| Crystal | Space group | System | Method | Remark | Highest zone-center phonon frequency [cm⁻¹] | lab value |
|---|---|---|---|---|---|---|
| aurous chloride | P63mc | - | PBEsol | without LO-TO splitting | 309 | - |
| La2YAlO6 | R-3 | - | SevenNet-l3i5 (machine-learned potential) | without LO-TO splitting | 661 | - |
| W2MoN3 | P-6m2 | biaxially strained by -2% in the (0001) plane | PET-MAD-S 1.6 (machine-learned potential) | without LO-TO splitting | 513 | - |
| WZ indium monoarsenide | - | biaxially strained by -3% in the (0001) plane | PET-OMat-S+D3(BJ) (machine-learned potential) | without LO-TO splitting | 220 | InAs (P63mc): highest zone-centre phonon 217.2 cm⁻¹ (nanostructure, 78 K, Raman scattering) |
| LuPtGa2 | P4/mmm | - | PET-OMat-S (machine-learned potential) | without LO-TO splitting | 186 | - |
| CdHgSSe | P3m1 | - | Stillinger-Weber (force field) | without LO-TO splitting | 344 | - |
| GaInAsSb | R3m | - | LDA | without LO-TO splitting | 246 | - |
| Mg2AsCl | P3m1 | +2.4% biaxial (0001) strain at constant perpendicular cell length | MACE-MPA-0+D3(BJ) (machine-learned potential) | without LO-TO splitting | 309 | - |
| ordered Mg2Sn0.5Si0.5O4 | P3m1 | - | SevenNet-l3i5 (machine-learned potential) | without LO-TO splitting | 864 | - |
| germanium(II) selenide | - | isolated sheet, ε_biax = +3% in plane | PET-OMat-S (machine-learned potential) | without LO-TO splitting | 237 | - |
| B3P2As | I-4m2 | -1% uniaxial strain along [100] | GFN1-xTB (tight binding) | without LO-TO splitting | 771 | - |
| wurtzite magnesium monoxide | - | - | rigid-ion Morse (force field) | without LO-TO splitting | 611 | MgO (rocksalt, Fm-3m): highest zone-centre phonon 396 cm⁻¹ (single crystal, 300 K, infrared spectroscopic ellipsometry) |
| KLaHf2O6 | Amm2 | - | PBEsol | without LO-TO splitting | 770 | - |
| anatase (titanium(IV) oxide) | - | sheared by +3% between the [100] and [001] axes | PBEsol | without LO-TO splitting | 624 | unstrained TiO2 (anatase, I41/amd): highest zone-centre phonon 639 cm⁻¹ (powder, Raman) |
| rock-salt NaF | Fm-3m | - | PBE | without LO-TO splitting | 229 | highest zone-centre phonon 250.5 cm⁻¹ |
| Bi2SbTe3 | P-3m1 | - | PET-OMat-S (machine-learned potential) | doubtful: it relaxed to a cell whose proportions differ from the given one's by over 8%; without LO-TO splitting | 113 | - |
| RbLiTa2O6 | P4/mmm | - | PBEsol | without LO-TO splitting | 896 | - |
| VMoSe5 | I4mm | - | PET-MAD-S 1.6 (machine-learned potential) | without LO-TO splitting | 287 | - |
| ordered BeZnS1.5Se0.5 | P3m1 | - | PBE | without LO-TO splitting | 590 | - |
| ordered Ge0.125Si0.875 | Pmm2 | pressurized to 1 GPa | LDA | without LO-TO splitting | 518 | - |
| B2 ruthenium monoaluminide | - | +1.2% uniaxial strain parallel to [110] | PET-MAD-S 1.6 (machine-learned potential) | without LO-TO splitting | 327 | - |
| ordered Cd0.5Zn0.5O | R3m | pressurized to 4 GPa | PET-OMat-S (machine-learned potential) | without LO-TO splitting | 543 | - |
| CaZn2S2Te | Imm2 | - | PBE | without LO-TO splitting | 298 | - |
| cubic lutetium dihydride | - | biaxially strained by +1% in the (111) plane | PBEsol | without LO-TO splitting | 1196 | unstrained LuH2 (Fm-3m): highest zone-centre phonon 1200 cm⁻¹ (powder, Raman spectroscopy) |